[DFT-PBEsol] trigonal Al4GaInN6 [No. 156], at a pressure of 10 GPa: atomic volume = 11 Å³/atom
[PET-OMAD-S (machine-learned potential)] B2 TiRu [Pm-3m], -1.6% biaxial strain in the (001) plane: atomic volume = 14 Å³/atom; vs experiment: unstrained TiRu (Pm-3m): volume 14.47 Å³/atom (diffraction)
[PBE+D3] rhombohedral bismuth selenide: atomic volume = 29 Å³/atom; vs experiment: volume 28.38 Å³/atom (diffraction)
[DFT-PBEsol] Sc2GaAlO6 [Cm]: atomic volume = 11 Å³/atom
[SevenNet-0+D3(BJ) (machine-learned potential)] trigonal LuY2LaO6 [No. 156]: atomic volume = 14 Å³/atom
[MACE-MPA-0 (machine-learned potential)] tetragonal GaCaSrSbO6 [No. 82]: atomic volume = 12 Å³/atom
[GFN1-xTB (tight binding)] orthorhombic Ti3ZrO8 [No. 65], -1.6% isotropic strain within the (010) plane: atomic volume = 10 Å³/atom
[rigid-ion Morse (force field)] trigonal ZnMgO2 [No. 156], -2% isotropic strain within the (0001) plane: atomic volume = 12 Å³/atom
[vdW-DF-cx] VPtSe4 [P2/m]: atomic volume = 21 Å³/atom
[MACE-MPA-0+D3(BJ) (machine-learned potential)] trigonal In4TeSe2S [No. 156]: atomic volume = 30 Å³/atom
[PBE+U] rhombohedral HgCr7O12 [No. 148]: atomic volume = 10 Å³/atom
[CHGNet 0.3.0 (machine-learned potential)] tetragonal TiCa2GeO6 [No. 123]: atomic volume = 11 Å³/atom
[MACE-MPA-0 (machine-learned potential)] rhombohedral Cu2MgO4 [No. 160]: atomic volume = 11 Å³/atom
[Stillinger-Weber (force field)] Zn2SSe [P-4m2], -1.5% uniaxial strain along [100]: atomic volume = 21 Å³/atom
[DFT-PBEsol] cubic lead chloride [No. 225]: atomic volume = 28 Å³/atom; vs experiment: PbCl2 (Pnma): volume 25.91 Å³/atom (diffraction)
[SevenNet-0 (machine-learned potential)] orthorhombic PdCo2 [No. 71], -1.5% isotropic strain within the (001) plane (remark: doubtful: it relaxed to a cell whose proportions differ from the given one's by over 8%): atomic volume = 13 Å³/atom
[PET-MAD-S 1.6 (machine-learned potential)] Ru3Cu2NiAl6 [Cmmm], -1.2% uniaxial strain along [010]: atomic volume = 13 Å³/atom
[DFT-PBEsol] Pb2TiSnO6 [P4/mmm], at 8 GPa: atomic volume = 12 Å³/atom
[DFT-r2SCAN] tetragonal ZrHfZn2O6 [No. 123]: atomic volume = 13 Å³/atom
[DFT-PBEsol] PbTi2SnO6 [P4/mmm]: atomic volume = 12 Å³/atom
[MACE-MPA-0 (machine-learned potential)] Hf3V2N5 [R-3m]: atomic volume = 11 Å³/atom
[DFT-r2SCAN] monoclinic AlGaNP [No. 8], +0.8% isotropic strain within the (001) plane: atomic volume = 15 Å³/atom
[DFT-PBE] monoclinic W2VNb [No. 10], P2/m ordering, 50% unlike pairs: atomic volume = 16 Å³/atom
[rVV10] tetragonal ZnSn2CaO4 [No. 99], at a pressure of 2 GPa: atomic volume = 15 Å³/atom